Computed values

vdW-DF3-opt2 run on Cs3Au2Br (Immm), at 1 GPa (remark: without LO-TO splitting) finished: ω_max(Γ) = 98 cm⁻¹
MACE-MPA-0 (machine-learned potential) run on TiWZn4 (P4/mmm) (remark: doubtful: it relaxed to a cell whose proportions differ from the given one's by over 8%; without LO-TO splitting) finished: ω_max(Γ) = 201 cm⁻¹
HSE06 run on monoclinic GaIn3Ca2Te8 (Pm), under biaxial strain of +3.6% in the (010) plane, other dimensions fixed (remark: without LO-TO splitting) finished: ω_max(Γ) = 208 cm⁻¹
GGA-PBEsol run on tetragonal Ga5SbAs4 (I-4m2) (remark: without LO-TO splitting) finished: ω_max(Γ) = 266 cm⁻¹
MACE-MPA-0 (machine-learned potential) run on cubic AlIrFeHf (F-43m) (remark: without LO-TO splitting) finished: ω_max(Γ) = 274 cm⁻¹
GGA-PBEsol run on tetragonal PtNaPS4 (I4/mcm), at 1.5 GPa (remark: without LO-TO splitting) finished: ω_max(Γ) = 572 cm⁻¹
BLYP+D3 run on rhombohedral F (R-3m), at 1.5 GPa (remark: without LO-TO splitting) finished: ω_max(Γ) = 907 cm⁻¹
HISS+SOC run on monoclinic W2SrO6 (C2/m), (001) biaxial strain, ε = -0.5% (remark: without LO-TO splitting) finished: ω_max(Γ) = 825 cm⁻¹
GGA-PBEsol run on monoclinic SnSi4Ge2C (Cm), (001) biaxial strain, ε = -3% (remark: without LO-TO splitting) finished: ω_max(Γ) = 755 cm⁻¹
MACE-MPA-0 (machine-learned potential) run on rhombohedral ZnO (R3m) (remark: without LO-TO splitting) finished: ω_max(Γ) = 509 cm⁻¹; vs observed: ZnO (P63mc): highest zone-centre phonon = 551.7 cm⁻¹ (single crystal, 10 K, inelastic neutron scattering)
HSE06 run on tetragonal Cs2SeI4 (I4/mmm), (001) biaxial strain, ε = -1.2% (remark: without LO-TO splitting) finished: ω_max(Γ) = 139 cm⁻¹
r²SCAN run on tetragonal GaRb2H5 (I4mm) (remark: without LO-TO splitting) finished: ω_max(Γ) = 1749 cm⁻¹
rVV10 run on VPt2Se4Te2 (C2/m) (remark: without LO-TO splitting) finished: ω_max(Γ) = 224 cm⁻¹
GGA-PBEsol run on tetragonal Ni2NbSi2 (I4/mmm) (remark: without LO-TO splitting) finished: ω_max(Γ) = 552 cm⁻¹
PET-MAD-S 1.6 (machine-learned potential) run on rhombohedral Ca2Sr6N4Se (R3m), (0001) biaxial strain, ε = -0.8% (remark: without LO-TO splitting) finished: ω_max(Γ) = 450 cm⁻¹
r²SCAN run on trigonal Al6PAs5 (P3m1) (remark: without LO-TO splitting) finished: ω_max(Γ) = 444 cm⁻¹
SevenNet-0 (machine-learned potential) run on Ta2VC (P63/mmc) (remark: without LO-TO splitting) finished: ω_max(Γ) = 636 cm⁻¹
rVV10 run on triclinic PdGe2TeS4Se (P1) (remark: without LO-TO splitting) finished: ω_max(Γ) = 303 cm⁻¹
PET-OMat-S (machine-learned potential) run on tetragonal Ti3Si (I4/mmm) (remark: without LO-TO splitting) finished: ω_max(Γ) = 310 cm⁻¹
LDA run on InSb, ε_[110] = +1.2%, uniaxial (remark: without LO-TO splitting) finished: ω_max(Γ) = 178 cm⁻¹; vs observed: unstrained InSb (zinc blende, F-43m): highest zone-centre phonon = 180 cm⁻¹ (Raman spectroscopy)
GGA-PBEsol run on rhombohedral Al4ZnAs4S (R3m) (remark: without LO-TO splitting) finished: ω_max(Γ) = 442 cm⁻¹
MACE-MPA-0 (machine-learned potential) run on cubic Ir7Zr (Fm-3m) (remark: without LO-TO splitting) finished: ω_max(Γ) = 213 cm⁻¹
HSE06 run on NbPd4 (I4/m), -1% biaxial strain in the (001) plane (remark: without LO-TO splitting) finished: ω_max(Γ) = 206 cm⁻¹
r²SCAN run on monoclinic ZnMg3Se3Te (Pm), constrained to the Cd3ZnSe3Te lattice (remark: without LO-TO splitting) finished: ω_max(Γ) = 277 cm⁻¹
r²SCAN run on Ca2CuO3 (Immm) (remark: without LO-TO splitting) finished: ω_max(Γ) = 659 cm⁻¹; vs observed: highest zone-centre phonon = 670 cm⁻¹ (powder, FTIR transmission)
PET-OMAD-S (machine-learned potential) run on tetragonal Mo2V5 (I4/mmm), constrained to the Ta5Mo2 lattice (remark: without LO-TO splitting) finished: ω_max(Γ) = 202 cm⁻¹
PET-OMat-S (machine-learned potential) run on rhombohedral PdHf2N (R-3m) (remark: without LO-TO splitting) finished: ω_max(Γ) = 504 cm⁻¹
GGA-PBEsol run on trigonal Al7GaN8 (P3m1) (remark: without LO-TO splitting) finished: ω_max(Γ) = 854 cm⁻¹
GGA-PBEsol run on tetragonal Al3NAs2 (I-4m2), at 12 GPa (remark: without LO-TO splitting) finished: ω_max(Γ) = 608 cm⁻¹
PET-MAD-S 1.6 (machine-learned potential) run on monoclinic Pt10RhIr (C2/m), (001) biaxial strain, ε = +3% (remark: without LO-TO splitting) finished: ω_max(Γ) = 187 cm⁻¹
GGA-PBEsol run on Hf3Ta2NbC6 (P-3m1) (remark: without LO-TO splitting) finished: ω_max(Γ) = 707 cm⁻¹
PET-OMat-S (machine-learned potential) run on MgHgZnSe3 (Pmm2) (remark: without LO-TO splitting) finished: ω_max(Γ) = 314 cm⁻¹